Within optB88-vdW, rhombohedral CdAlSbSe (space group R3m) (-3% biaxial strain in the (0001) plane) is found to have a softest optical mode frequency at q = 0 (negative if unstable) of 40.93 cm^-1. As measured, unstrained MnAl (τ, P4/mmm) has an ordered moment of 1.94 μB (for Mn). Within PBEsol, MnAl (space group Pm-3m) (-0.8% biaxial strain in the (110) plane) is found to have a DOS near E$_F$ (about ±0.2 eV) of 1.056 states/eV per atom, an average Fermi velocity of 2.616 10⁵ m/s, a degree of spin polarisation around E$_F$ of -83.63 %, a maximum site-projected spin moment of 1.828 μB and a direction-averaged in-plane stress σ$_{ip}$ (positive for tension) of -2.501 GPa. Within PBEsol, Ba2CuO2F (space group R-3m) is found to have a Hill shear modulus of 13.43 GPa, a VRH-averaged elastic modulus E of 36.97 GPa, an elastic tensor component C$_{11}$ of 81.61 GPa, an elastic tensor component C$_{12}$ of 53.88 GPa and an elastic tensor component C$_{13}$ of 38.52 GPa. monoclinic La$_4$Pt (space group P2/m) was studied in r2SCAN, where its Debye temperature (elastic) equals 126.1 K. monoclinic MnMoS$_4$ (space group P2/m) was studied in r²SCAN+rVV10 (remark: doubtful: the cell and its end members may not have kept one structure), where its alloy formation enthalpy from the R-3m parent compounds MnS$_2$ and MoS$_2$ equals 66.67 meV atom⁻¹. cubic Cs$_2$NaSbBr$_6$ (space group Fm-3m) was studied in HSE06, where its calculated energy band gap equals 3.20 eV. tetragonal TiCo$_2$Al$_2$ (space group I4/mmm) (at 6 GPa) was studied in EAM (force field) (remark: without LO-TO splitting), where its highest optical phonon frequency at Γ equals 330 cm^-1. As measured, unstrained BaTiO3 (R3m) has a volume of 12.84 Å³/atom (diffraction). rhombohedral BaTiO$_3$ (+0.75% uniaxial strain along [11-20]) was studied in optB86b-vdW, where its mean atomic volume equals 12.9 Å³/atom.